First-principles data

Task: estimate the PET-OMat-S (machine-learned potential) result for ordered In₀.₂Ga₀.₄Al₀.₄As [I-4m2].
Answer: volume 24.8 Å³/atom

Q: What does GGA-PBEsol give for SrGeS₂ [Pm]?
A: The volume is 22.5 Å³/atom.

Q: What does r2SCAN-L give for FrPtF₆ [R-3m] (-1% biaxial strain in the (0001) plane)?
A: The volume is 18.2 Å³/atom.

Task: estimate the HSE06+D3(BJ) result for Al₂S₂Se [C2/m].
Answer: volume 20.0 Å³/atom

Task: estimate the PBEsol+D3 result for Ca₂CuGa [Fm-3m].
Answer: volume 21.9 Å³/atom

Task: estimate the GGA-PBEsol result for VWSi₂C₄ [P3m1].
Answer: volume 11.0 Å³/atom

Q: What does MACE-MPA-0 (machine-learned potential) give for copper gallium oxide [Pna2₁]?
A: The volume is 12.4 Å³/atom.
Experimentally, it has a volume of 11.90 Å³/atom (293 K, diffraction).

Q: What does GFN1-xTB (tight binding) give for ordered Ga₀.₂Al₀.₈Sb₀.₂As₀.₈ [Imm2] (at 6 GPa)?
A: The volume is 21.2 Å³/atom.

Q: What does rVV10 give for nickel dioxide [P6₃mc] (+0.75% biaxial strain in the (0001) plane) (remark: doubtful: it relaxed to a cell whose proportions differ from the given one's by over 8%)?
A: The volume is 10.1 Å³/atom.

Q: What does GGA-PBEsol give for CuHg₃Al₈ [Pm-3m]?
A: The volume is 18.8 Å³/atom.

Task: estimate the r²SCAN result for TiV₂ [I4/mmm].
Answer: volume 14.6 Å³/atom

Task: estimate the AM05 result for ZnCd₅Te₆ [P31m].
Answer: volume 33.8 Å³/atom